Calculated properties

Crystal	Symmetry	Case	Functional	Remark	Result	experimental value
Au1 Cu3 In4	P3m1	-	MACE-MPA-0 (machine-learned potential)	-	atomic volume 20 Å³/atom	-
B2 Fe3 Ni1	Fmm2	+1% (001) biaxial strain	PET-OMat-S (machine-learned potential)	-	atomic volume 9 Å³/atom	-
Bi3 Li1 Se6 Tl2	C2/m	-1.5% (010) biaxial strain	DFT-PBE	-	atomic volume 28 Å³/atom	-
GaAl3N4	P-43m	-	DFT-PBEsol	-	static relative permittivity 9	-
gallium	Cmce	-	DFT (r2SCAN)	-	atomic volume 19 Å³/atom	volume 19.47 Å³/atom (diffraction)
Re1 Ru1	P3m1	-	RPBE	-	density of states within about 0.2 eV of the Fermi energy 0.761 states/eV per atom	-
Hf1 N2 W1	P-6m2	-	SevenNet-l3i5 (machine-learned potential)	doubtful: it relaxed to a cell whose proportions differ from the given one's by over 8%	lowest zone-centre optic mode frequency (negative when imaginary) 104.9 cm-1	-
O9 Pb3 Ti2 Zr1	Cmmm	7.5 GPa	DFT (r2SCAN)	-	lattice parameter a 5.599 Å; unit cell dimension b 16.78 Å; lattice constant c 3.983 Å; theoretical density 8.456 g/cm3; mean nearest-neighbour distance 2.075 Å; minimum first-shell distance around Pb 2.529 Å	-
Al1 Hf2 K1 O6	P4/mmm	-	DFT-PBEsol	-	atomic volume 13 Å³/atom	-
In4Te2SeS	Fmm2	-1% biaxial strain in the (010) plane	DFT-PBEsol	-	energy difference ΔE with respect to the unstrained lattice 1.570 meV atom⁻¹; average in-plane stress (tensile positive) -0.704 GPa	-
Nb1 S4 V1	P-6m2	-	DFT (LDA)	-	ΔE_f -1.2 eV/atom	-
Ge4 Nd1 Ni1	Cmmm	-	DFT-PBE	-	lattice parameter a 4.036 Å; unit cell dimension b 28.12 Å; lattice constant c 4.142 Å	-
Hf1 S4 Sn1	P-3m1	uniaxially strained by +1.6% along [11-20]	r²SCAN+D3(BJ)	doubtful	m_h* (harmonic average over directions) 0.914 m_0	-
Ge2 Mo1 Ru1 Si2	Amm2	-	MACE-MPA-0 (machine-learned potential)	-	G_Hill 92.76 GPa; VRH-averaged elastic modulus E 232.8 GPa	-
Ag3 Au3 Sn2	P-6m2	-	DFT (LDA)	doubtful: it includes the strain energy of another functional's geometry	ΔE_f -0.1 eV/atom	-
ordered Na₀.₅Li₀.₅BiO₃	R3	-	MACE-MPA-0 (machine-learned potential)	-	G_Hill 49.55 GPa; VRH-averaged elastic modulus E 125.0 GPa; single-crystal elastic constant C11 149.1 GPa; single-crystal elastic constant C12 53.05 GPa; single-crystal elastic constant C13 58.69 GPa; single-crystal elastic constant C33 146.2 GPa	-
S8 Sn3 Zr1	R-3m	-	DFT (r2SCAN)	without LO-TO splitting	highest phonon wavenumber at q = 0 (without LO–TO splitting) 332 cm-1	-
Fe1 Ni1	P4mm	-	DFT-PBEsol	-	density of states within about 0.2 eV of the Fermi energy 0.755 states/eV per atom; spin polarization near the Fermi level -50.98 %; maximum local spin moment 2.689 μB	Fe0.5Ni0.5 (alloy, Fm-3m): ordered moment 2.6 μB (for Fe, neutron diffraction and magnetometry)
Al2 W1	Fm-3m	-	EAM (force field)	-	lowest zone-centre optic mode frequency (negative when imaginary) 170.2 cm-1	-
Al1 Ta1	R-3m	-	RPBE	-	density of states within about 0.2 eV of the Fermi energy 0.639 states/eV per atom; mean Fermi velocity ⟨v_F⟩ 4.748 10⁵ m/s	-
marcasite-type RuP2	Pnnm	-	DFT-PBEsol	-	lowest zone-centre optic mode frequency (negative when imaginary) 191.3 cm-1	-
Ga2 In1 Lu1 O6	P-3m1	-	PET-OMat-S (machine-learned potential)	-	lowest zone-centre optic mode frequency (negative when imaginary) 76.27 cm-1	-
C1 La3 Sc1	Pm-3m	-	PET-MAD-S 1.6 (machine-learned potential)	without LO-TO splitting	highest phonon wavenumber at q = 0 (without LO–TO splitting) 171 cm-1	-
ferroelectric lithium niobate	R3c	uniaxially strained by -1% along [1-100]	DFT (r2SCAN)	doubtful	electron effective mass m* 1.14 m_0	-